Computed values

Nb-Co-Pb compound NbCoPb (F-43m, #216) by DFT-HSE06 (remark: without LO-TO splitting) → maximum zone-center phonon frequency (no LO-TO splitting) 245 cm-1
2H-SnS2, at 3 GPa by r2SCAN+D3(BJ) (remark: without LO-TO splitting) → maximum zone-center phonon frequency (no LO-TO splitting) 351 cm-1; vs measured: SnS2 (P-3m1) at ambient pressure: highest zone-centre phonon 339 cm⁻¹ (single crystal, room-temperature far-infrared reflectivity)
GeS2 (I-42d, #122), +1.5% biaxial strain in the (001) plane by DFT-r2SCAN (remark: without LO-TO splitting) → maximum zone-center phonon frequency (no LO-TO splitting) 404 cm-1
ordered Cd0.2Zn0.8Se0.6Te0.4 (R3m, #160) by DFT-r2SCAN (remark: without LO-TO splitting) → maximum zone-center phonon frequency (no LO-TO splitting) 232 cm-1
AgCuCdSnSeS3 (P1, #1), -1.5% biaxial strain in the (010) plane by DFT-r2SCAN (remark: without LO-TO splitting) → maximum zone-center phonon frequency (no LO-TO splitting) 322 cm-1
HfO2 (hafnium oxide) (P4_2/nmc, #137), +2% uniaxial strain along [110], other dimensions held by DFT-r2SCAN (remark: without LO-TO splitting) → maximum zone-center phonon frequency (no LO-TO splitting) 655 cm-1; vs measured: unstrained HfO2 (monoclinic, P21/c): highest zone-centre phonon 774 cm⁻¹ (highest Raman-active mode, Raman spectroscopy)
Mg-Ga compound MgGa2 (P6/mmm, #191) by BLYP (remark: without LO-TO splitting) → maximum zone-center phonon frequency (no LO-TO splitting) 137 cm-1
Rb4Li2BiSb (Amm2), +3% uniaxial strain along [001], other dimensions held by DFT-PBEsol (remark: without LO-TO splitting) → maximum zone-center phonon frequency (no LO-TO splitting) 403 cm-1
KScS2 (P-3m1) by PET-OMat-S+D3(BJ) (machine-learned potential) (remark: without LO-TO splitting) → maximum zone-center phonon frequency (no LO-TO splitting) 344 cm-1
RbLiGeF6 (P312) by DFT-PBEsol (remark: without LO-TO splitting) → maximum zone-center phonon frequency (no LO-TO splitting) 585 cm-1
Cu-Al compound Cu2Al3 (P-3m1, #164), +2% uniaxial strain along [11-20], other dimensions held by PET-MAD-S 1.6 (machine-learned potential) (remark: without LO-TO splitting) → maximum zone-center phonon frequency (no LO-TO splitting) 355 cm-1
MnP-type WP (Pnma), +2% biaxial strain in the (010) plane, other dimensions held by DFT-r2SCAN (remark: without LO-TO splitting) → maximum zone-center phonon frequency (no LO-TO splitting) 397 cm-1
Mg2Zn2S3Te (Amm2), -3.6% uniaxial strain along [010] by DFT-r2SCAN (remark: without LO-TO splitting) → maximum zone-center phonon frequency (no LO-TO splitting) 396 cm-1
Cu3CdZn2O6 (copper cadmium zinc oxide) (P3m1, #156) by DFT-r2SCAN (remark: without LO-TO splitting) → maximum zone-center phonon frequency (no LO-TO splitting) 582 cm-1
InPbI2Br (Cm), on the lattice of InSnI2Br by DFT-r2SCAN (remark: without LO-TO splitting) → maximum zone-center phonon frequency (no LO-TO splitting) 133 cm-1
AlAsGeSe (P3m1, #156), on the lattice of AlAsSiSe by rVV10 (remark: without LO-TO splitting) → maximum zone-center phonon frequency (no LO-TO splitting) 401 cm-1
HgGaAlS3Se (P1, #1), -3% biaxial strain in the (010) plane by DFT-r2SCAN (remark: without LO-TO splitting) → maximum zone-center phonon frequency (no LO-TO splitting) 458 cm-1
cubic BaFeO3 (Pm-3m), +2.4% biaxial strain in the (111) plane by DFT-PBEsol (remark: without LO-TO splitting) → maximum zone-center phonon frequency (no LO-TO splitting) 434 cm-1
Sc3Pd2Ni (P4/mmm), -3% uniaxial strain along [110] by MACE-MPA-0 (machine-learned potential) (remark: without LO-TO splitting) → maximum zone-center phonon frequency (no LO-TO splitting) 212 cm-1
GaAl2N3 (gallium aluminum nitride) (I-4m2, #119), +2.4% uniaxial strain along [100] by DFT-r2SCAN (remark: without LO-TO splitting) → maximum zone-center phonon frequency (no LO-TO splitting) 771 cm-1
Rb4ClBr3 (Pm-3m), +2.4% uniaxial strain along [110], other dimensions held by PBEsol+D3(BJ) (remark: without LO-TO splitting) → maximum zone-center phonon frequency (no LO-TO splitting) 113 cm-1
Mg2Si2GeO8 (C2, #5) by r2SCAN+D3(BJ)-ATM (remark: without LO-TO splitting) → maximum zone-center phonon frequency (no LO-TO splitting) 799 cm-1
GaAl3N3As (P3m1, #156), -2.4% biaxial strain in the (0001) plane by PET-OMAD-S (machine-learned potential) (remark: without LO-TO splitting) → maximum zone-center phonon frequency (no LO-TO splitting) 698 cm-1
Ba4Zr3PbO12 (barium zirconium lead oxide) (Im-3m, #229), +1.6% uniaxial strain along [111] by DFT-HSE06 (remark: without LO-TO splitting) → maximum zone-center phonon frequency (no LO-TO splitting) 762 cm-1